Calculations on K2ClI (P4/mmm) with GGA-PBEsol yield a calculated band gap of 4.2 eV.
With r²SCAN, we obtain for a freestanding sheet of Sn2Si2S2Te3Se3 (remark: doubtful: it includes the strain energy of another functional's geometry) a formation energy of -0.2 eV per atom.
With r²SCAN+rVV10, we obtain for NiPtO4 (P2/m) a calculated band gap of 0.5 eV.
With r²SCAN, we obtain for HfZr3O8 (I-42m) a volume of 11 Å³ per atom.
With MACE-MPA-0 (machine-learned potential), we obtain for ZrTaWMoAl12 (Pmm2) a shear modulus (Hill average) of 91.16 GPa, a Young's modulus (Hill average) of 227.4 GPa, a highest zone-centre vibration of the computed cell of 385.7 cm⁻¹, an energy of mixing from Ta2WMoAl12 and Zr2WMoAl12 in the Pmmm structure of -3.151 meV/atom, a Poisson's ratio (Hill average) of 0.247 and a longitudinal speed of sound in a polycrystal of 6.774 km/s.
With GGA-PBEsol, we obtain for the (100) surface plane of Li2VAlO4 (Pmmn) (4.0 Å thick film) a largest spin moment on one atom of 1.389 μB.
With r²SCAN, we obtain for a neutral Ag vacancy (site 3 of 4) in Ag6AlSn (Pmm2) (vs. pure elements, 32 atoms/cell) (remark: doubtful: it includes the strain energy of another functional's geometry) a formation energy of 0.7 eV.
Calculations on rhombohedral BaTiO3 (R3m) with r²SCAN yield a calculated widest gap near the Fermi level of 2.984 eV and a calculated gap between filled and empty levels of 2.984 eV. Measurements on BaTiO3 (perovskite, P4mm) find a band gap of 3.3 eV (approximate).
Calculations on the (11-20) surface plane of Ga5P2As3 (R3m) (7.9 Å thick film) with GGA-PBEsol yield an electron affinity of 4.1 eV.
Calculations on a neutral Sb vacancy in GaSb (P3m1) (supercell of 36 atoms) with GGA-PBEsol yield a mean outward shift of the defect site's first shell of neighbours of -0.397 Å and a largest shift of a host atom of 0.970 Å.
With GGA-PBE, we obtain for a neutral Si vacancy in HfTaSi (Pnma) (24-atom cell, from the pure elements) (remark: doubtful: it includes the strain energy of another functional's geometry) a formation energy of 3.9 eV.
With PBE+D3(BJ), we obtain for the (111) surface of δ′-LiAl3 (Pm-3m) (16.3 Å film) (remark: doubtful: it includes the strain energy of another functional's geometry) a surface energy of 1.1 J/m².
Calculations on Li2CdSiO4 (C2221) with MACE-MPA-0+D3(BJ) (machine-learned potential) yield a bulk modulus of 80 GPa.
Calculations on Ca2F3Br (R3m) with r²SCAN yield a mean electronic relative permittivity of 2.559.
Calculations on a neutral Bi vacancy in BiCu (P63/mmc) (Bi-rich case, periodic cell with 32 atoms) with GGA-PBEsol (remark: doubtful: it includes the strain energy of another functional's geometry) yield a formation energy of 1.6 eV.
Calculations on the (11-20) surface of V2CO (R-3m) (7.3 Å film) with DFT-LDA yield a surface energy of 2.9 J/m².
With GGA-PBEsol, we obtain for substitutional In on the As site in Sr2CuAsO6 (Fm-3m) (site fraction 1/4) (remark: doubtful) a density of states within about 0.4 eV of the Fermi level of 0.528 states/eV per atom.
With GGA-PBEsol, we obtain for L12 YAl3 (Pm-3m) a density of states within about 0.4 eV of the Fermi level of 0.308 states/eV per atom.
With GGA-PBEsol, we obtain for the (110) surface of Ti2AgCu (P4mm) (4.5 Å film) a mean distance to the nearest neighbour of 2.534 Å, a distance between the film's outermost nuclei of 2.489 Å and a shortest distance between two atoms of 2.447 Å.
Calculations on the (100) surface plane of Cu2ZnPbS4 (I-4) (8.3 Å thick film) with revPBE+D3(BJ) yield a work function of 4.5 eV.
With GGA-PBE, we obtain for fcc Ni a lattice constant a of 3.518 Å, a density of 8.950 g/cm³, a mean distance to the nearest neighbour of 2.488 Å and a shortest distance between two atoms of 2.488 Å. As measured, it has a = 3.524 Å (face-centered cubic, 300 K) and a density of 8.9 g/cm³ (cubic, 293 K).
With r²SCAN+rVV10, we obtain for a neutral Zn antisite on the Te site (2-fold site) in Hg2ZnTe3 (C2) (vs. pure elements, 24 atoms/cell) (remark: doubtful: it includes the strain energy of another functional's geometry) a formation energy of 1.5 eV.
Calculations on the (11-20) surface plane of PbSb2O6-type CaSb2O6 (P-31m) (5.3 Å thick film) with HSE06@PBE yield a calculated smallest direct gap of 3.597 eV.
Calculations on FeCo4 (I4/mmm) with GGA-PBE yield a formation energy of 0.0 eV per atom.
With GGA-PBE, we obtain for Si4GeC3 (P-43m) a volume of 13 Å³ per atom.
With DFT-LDA, we obtain for the (010) surface plane of LiSbSe2 (Cm) (5.6 Å thick film) an ionization energy of 4.9 eV.
Calculations on the (001) surface plane of B1 AlN (22.2 Å thick film) with GGA-PBE yield a calculated smallest direct gap of 3.304 eV. In experiments on AlN (F-43m), the smallest direct gap is 5.93 eV (film, spectroscopic ellipsometry).
With rigid-ion Morse (force field), we obtain for the (101) surface plane of rutile GeO2 (P42/mnm) (7.2 Å thick film) a surface energy of 2.1 J/m².
Calculations on HfPt2Se3S2Te (Cm) with r²SCAN+D3(BJ) yield a mean distance from Se to its 3 nearest neighbours of 2.540 Å and a mean distance from S to its 3 nearest neighbours of 2.462 Å.
With PET-OMat-S (machine-learned potential), we obtain for Ag4Li3Zn (Im-3m) a volume of 16 Å³ per atom.
With SevenNet-l3i5+D3(BJ) (machine-learned potential), we obtain for a neutral N vacancy (site 2 of 4) in alpha-Ge3N4 (Ge-rich case, periodic cell with 28 atoms) a formation energy of 1.6 eV.
With GGA-PBEsol, we obtain for substitutional As on the C site in In2CS (R3m) (with 25% arsenic) a lattice constant a of 3.926 Å, a lattice constant c of 19.92 Å, a mean distance from the doped site to its 4 nearest neighbours of 2.576 Å and a change in volume per atom of 8.185 %.